ZrAg₅ intermetallic (#123) by PET-OMat-S (machine-learned potential) → Hill shear modulus 25.12 GPa, E_Hill 68.76 GPa, single-crystal elastic constant C11 109.6 GPa, single-crystal elastic constant C12 74.26 GPa, single-crystal elastic constant C13 78.54 GPa, single-crystal elastic constant C33 104.0 GPa
orthorhombic perovskite YInO₃, -1.5% biaxial strain in the (001) plane by HSE06 (remark: without LO-TO splitting) → ω_max(Γ) 654 cm⁻¹; vs lab value: unstrained YInO3 (P63cm): highest zone-centre phonon 611 cm⁻¹ (powder, 295 K, Raman)